When SrMgSb in I4/mmm is calculated with SOGGA, the lowest zone-center optical phonon frequency (negative if imaginary) is 65.34 cm^-1. When V4SiSnC2 in P-6m2 is calculated with PET-MAD-S 1.6 (machine-learned potential), the atomic volume is 12.3 Å³/atom. When hcp Lu ((11-20) plane strained biaxially by +3%, remaining dimensions unchanged) is calculated with r2SCAN, the resistivity ρ at 300 K is 60.0 μΩ cm. Measurements on unstrained Lu (P63/mmc) find a resistivity of 58.2 μΩ cm (polycrystal, 295 K, handbook value). When Cu2ZnSiS3Se in Cm is calculated with r2SCAN, the length of lattice vector a is 7.520 Å, the unit-cell edge length b is 7.457 Å, the c is 6.494 Å, the ρ_calc is 4.406 g/cm^3, the avg. NN distance rNN is 2.228 Å and the β (conventional cell) is 125.0 degrees.